DFT results

r²SCAN run on trigonal DyAl2Ge2 (P-3m1) finished: bulk modulus B = 80 GPa
r²SCAN run on monoclinic Nd2IrAg (P21/m) finished: bulk modulus B = 78 GPa
r²SCAN+rVV10 run on orthorhombic BiZn2O2(PO4) (Pnma) finished: bulk modulus B = 118 GPa
r²SCAN run on T2-MgAl2C2 finished: bulk modulus B = 143 GPa
r²SCAN run on Sc6GeS5 (C2/m) finished: bulk modulus B = 99 GPa
r²SCAN+rVV10 run on rock-salt NbC (Fm-3m) finished: bulk modulus B = 317 GPa; vs experiment: bulk modulus 300 GPa (ultrasonic)
r²SCAN run on hexagonal Nb2Fe3Ir (P63/mmc) finished: bulk modulus B = 197 GPa
r²SCAN run on CaHo6Se8 (Fm-3m) finished: bulk modulus B = 76 GPa
r²SCAN run on rhombohedral GaGe2Sb (R3m) finished: bulk modulus B = 59 GPa
r²SCAN+rVV10 run on monoclinic InSb3Te6 (P21/m) finished: bulk modulus B = 25 GPa
r²SCAN+rVV10 run on orthorhombic Sm4O4Se3 (Amm2) finished: bulk modulus B = 96 GPa
r²SCAN run on beta-WB (Cmcm) finished: bulk modulus B = 361 GPa; vs experiment: WB (I41/amd): bulk modulus 381 GPa (powder, radial X-ray diffraction in a diamond anvil cell to 36 GPa)
r²SCAN run on rhombohedral Lu3Fe7Co2 (R-3m) finished: bulk modulus B = 124 GPa
r²SCAN run on orthorhombic Au2O3 (Fdd2) finished: bulk modulus B = 104 GPa
r²SCAN run on monoclinic Mg3WO6 (P21/c) finished: bulk modulus B = 155 GPa
r²SCAN+U run on GeO2 (P-31m) finished: bulk modulus B = 256 GPa; vs experiment: GeO2 (tetragonal, P42/mnm): bulk modulus 259 GPa
r²SCAN run on tetragonal TaVO4 (I41md) finished: bulk modulus B = 232 GPa
r²SCAN run on Ni6GeSi (P4/mmm) finished: bulk modulus B = 227 GPa
r²SCAN run on YPdZn (P-62m) finished: bulk modulus B = 96 GPa
r²SCAN run on YZr4N5 (I4/m) finished: bulk modulus B = 243 GPa
r²SCAN+rVV10 run on tetragonal AgZnInSe3 (I-42d) finished: bulk modulus B = 59 GPa
r²SCAN+rVV10 run on orthorhombic Pb15TiO17 (Pmm2) finished: bulk modulus B = 39 GPa
r²SCAN run on Re2C (R3m) finished: bulk modulus B = 415 GPa; vs experiment: Re2C (P63/mmc): bulk modulus 405 GPa (powder XRD under compression)
r²SCAN run on rhombohedral ordered ZnTe0.75S0.25 (R3m) finished: bulk modulus B = 54 GPa